{"formula": "RbKCaPbO4", "sg": "P2/m, #10", "xc": "r2SCAN+rVV10", "mean atomic volume [Å3/atom]": 16.2}
{"formula": "ScGa4AlP6", "sg": "P3m1, #156", "xc": "PET-OMAD-S (machine-learned potential)", "mean atomic volume [Å3/atom]": 21.0}
{"formula": "RbNa2Sc3Se6", "sg": "Cm", "xc": "PET-OMat-S (machine-learned potential)", "mean atomic volume [Å3/atom]": 25.5}
{"formula": "Pb4SeTe3", "sg": "P4/mmm, #123", "xc": "SevenNet-0 (machine-learned potential)", "mean atomic volume [Å3/atom]": 34.1}
{"formula": "Sc2CCl2", "sg": "R-3m, #166", "xc": "SevenNet-l3i5+D3(BJ) (machine-learned potential)", "mean atomic volume [Å3/atom]": 17.9}
{"formula": "Cu2Ga2SeTe3", "sg": "C2, #5", "xc": "r2SCAN", "mean atomic volume [Å3/atom]": 25.9}
{"formula": "Ga2AsPSe6Te2", "sg": "P1, #1", "xc": "PBEsol", "mean atomic volume [Å3/atom]": 27.0}
{"formula": "CdZn3S3Te", "sg": "Cm", "case": "+3% uniaxial strain along [100]", "xc": "PBEsol", "mean atomic volume [Å3/atom]": 22.7}
{"formula": "ZrTiZn2Si4", "sg": "P4mm, #99", "xc": "r2SCAN", "mean atomic volume [Å3/atom]": 15.0}
{"formula": "MgAg2SnS4", "sg": "I-4, #82", "xc": "HSE06", "mean atomic volume [Å3/atom]": 24.1}
{"formula": "ScPd2Si2", "sg": "I4/mmm", "xc": "vdW-DF-C09", "mean atomic volume [Å3/atom]": 15.8}
{"formula": "Ti4CN", "sg": "I-4m2, #119", "xc": "r2SCAN", "mean atomic volume [Å3/atom]": 13.0}
{"formula": "CsKRbLaI6", "sg": "R3, #146", "xc": "HSE06", "mean atomic volume [Å3/atom]": 56.1}
{"formula": "Zr2Mo2CN3", "sg": "Cmmm, #65", "xc": "PET-OMat-S (machine-learned potential)", "mean atomic volume [Å3/atom]": 11.4}
{"formula": "TaW2MoSi8", "sg": "Cmmm, #65", "xc": "MS0", "mean atomic volume [Å3/atom]": 13.6}
{"formula": "ZrInSeS", "sg": "R3m, #160", "xc": "r2SCAN-L", "mean atomic volume [Å3/atom]": 24.9}
{"formula": "CsCl-type PdCu", "measured": "volume 13.34 Å³/atom (diffraction)", "xc": "SCAN", "mean atomic volume [Å3/atom]": 13.0}
{"formula": "SrCa2O3", "sg": "P-3m1, #164", "case": "at a pressure of 6 GPa", "xc": "SOGGA11", "mean atomic volume [Å3/atom]": 14.7}
{"formula": "SrPtSe6", "sg": "P-1", "xc": "r2SCAN", "mean atomic volume [Å3/atom]": 32.0}
{"formula": "titanium(II) sulfide", "sg": "P63/mmc, #194", "case": "-0.8% isotropic strain within the (10-10) plane", "measured": "unstrained TiS (P63/mmc): volume 15.18 Å³/atom (diffraction)", "xc": "r2SCAN", "mean atomic volume [Å3/atom]": 14.7}
{"formula": "YTaAs", "sg": "I4/mmm, #139", "case": "+2.25% isotropic strain within the (001) plane", "xc": "r2SCAN", "mean atomic volume [Å3/atom]": 21.0}
{"formula": "CaLaIrZn", "sg": "Amm2, #38", "xc": "PET-MAD-S 1.6 (machine-learned potential)", "mean atomic volume [Å3/atom]": 24.3}
{"formula": "IrRhAl4", "sg": "C2/m", "xc": "r2SCAN", "mean atomic volume [Å3/atom]": 14.0}
{"formula": "TaAg2Cu3", "sg": "P4mm, #99", "xc": "r2SCAN", "mean atomic volume [Å3/atom]": 14.5}
{"formula": "barium metatantalate", "sg": "P4/mmm, #123", "xc": "r2SCAN", "mean atomic volume [Å3/atom]": 14.1}
{"formula": "Ba2Ga3Si", "sg": "P6/mmm, #191", "case": "-3% isotropic strain within the (11-20) plane", "xc": "PET-OMat-S (machine-learned potential)", "mean atomic volume [Å3/atom]": 27.1}
{"formula": "TiMo", "sg": "Amm2, #38", "xc": "r2SCAN+rVV10+SOC", "mean atomic volume [Å3/atom]": 15.8}
{"formula": "Ba2La2O2S3", "sg": "C2/m, #12", "xc": "PBEsol", "remark": "doubtful: it relaxed to a cell whose proportions differ from the given one's by over 8%", "mean atomic volume [Å3/atom]": 25.1}
{"formula": "Cu2MgCl4", "sg": "P-42m", "xc": "r2SCAN", "mean atomic volume [Å3/atom]": 22.1}
{"formula": "La2TeH4", "sg": "R-3m, #166", "xc": "MACE-MPA-0 (machine-learned potential)", "mean atomic volume [Å3/atom]": 16.8}
{"formula": "V5Ir", "sg": "Cmmm", "xc": "PBEsol", "mean atomic volume [Å3/atom]": 13.0}
{"formula": "LiRh6Si4", "sg": "P-6m2, #187", "xc": "SOGGA", "mean atomic volume [Å3/atom]": 13.7}